Formula & Space group & System & Theory & Mean atomic volume [Å³ per atom] & experimental value \\
\hline
4H-zinc selenide & - & +1.2% biaxial strain in the (0001) plane & Stillinger-Weber (force field) & 23.1 & unstrained ZnSe (F-43m): volume 22.76 Å³/atom (diffraction) \\
ordered Ge₀.₇₅Sn₀.₂₅ & P2₁/m & -0.8% biaxial strain in the (001) plane & GFN1-xTB (tight binding) & 25.8 & - \\
LiZrNbAg & Pmm2 & - & r2SCAN & 18.1 & - \\
Rh2O3(II)-type indium oxide & - & - & PBEsol & 12.3 & In2O3 (R-3c): volume 12.61 Å³/atom (diffraction) \\
WSiC₂ & R3m & - & PBE & 11.7 & - \\
B₄N₃As & P6̄m2 & - & PBE+D3(BJ) & 11.4 & - \\
Pb₂ZrSnO₆ & I4mm & - & vdW-DF-cx & 14.3 & - \\
Ga3N2P & P3m1 & -2% biaxial strain in the (0001) plane & PBEsol & 13.5 & - \\
CaF2-type cobalt disilicide & - & - & r2SCAN & 12.5 & volume 12.87 Å³/atom (diffraction) \\
rock-salt titanium carbide & Fm3̄m & +2% uniaxial strain along [001] & MACE-MPA-0 (machine-learned potential) & 10.3 & unstrained TiC (Fm-3m): volume 10.13 Å³/atom (diffraction) \\
ordered In₀.₅Al₀.₅N & P3m1 & +1% biaxial strain in the (10-10) plane & PET-MAD-S 1.6 (machine-learned potential) & 13.0 & - \\
2H-gallium phosphide & - & -1.5% biaxial strain in the (0001) plane & r2SCAN & 19.8 & unstrained GaP (F-43m): volume 20.24 Å³/atom (diffraction) \\
Ta₅Ge₃ & I4/mcm & - & PBE & 16.8 & - \\
YRu₃Si₂ & P6/mmm & -0.5% biaxial strain in the (11-20) plane & MACE-MPA-0 (machine-learned potential) & 16.2 & - \\
AlB3N2As2 & R3m & - & GFN1-xTB (tight binding) & 11.0 & - \\
GeSi₂O₆ & C2 & - & PET-OMat-S (machine-learned potential) & 13.6 & - \\